Simulation summary

## monoclinic Ga1 In3 S1 Se3 (#6)
r²SCAN+D4 results
atomic volume: 27.8 Å³ per atom

## rhombohedral Ag1 As2 Rb5 (#166)
PET-OMat-S (machine-learned potential) results
atomic volume: 38.0 Å³ per atom

## tetragonal B1 Fe1 Y1 (#129)
MACE-MPA-0 (machine-learned potential) results
atomic volume: 16.2 Å³ per atom

## hexagonal Ca1 Cu1 Mg1 (#189)
SevenNet-l3i5 (machine-learned potential) results
atomic volume: 23.0 Å³ per atom

## Ni2AuAgSn4 (C2/m)
HSE06 results
atomic volume: 19.6 Å³ per atom

## monoclinic Hg1 Mg1 S4 Zn2 (#8)
vdW-DF-C09 results
atomic volume: 22.0 Å³ per atom

## cubic Ba2 Ca1 O6 W1 (#225)
HSE06 results
atomic volume: 14.8 Å³ per atom
experiment: Ba2 Ca1 O6 W1 (I4/m): volume = 14.81 Å³/atom (diffraction)

## tetragonal Ge3 Nb2 Si1 Ta4 Zr2 (#107)
r2SCAN results
atomic volume: 17.8 Å³ per atom

## La2PdPtGa4Al8 (I4/mmm)
PBEsol results
atomic volume: 18.6 Å³ per atom

## orthorhombic Au1 Zn1 Zr2 (#69)
PET-OMAD-S (machine-learned potential) results
atomic volume: 18.3 Å³ per atom

## orthorhombic K1 O1 (#64)
HSE06 results
atomic volume: 19.1 Å³ per atom
experiment: volume = 19.10 Å³/atom (diffraction)

## orthorhombic Hg1 Pb8 Se8 Te2 Zn1 (#38)
r2SCAN results
atomic volume: 29.6 Å³ per atom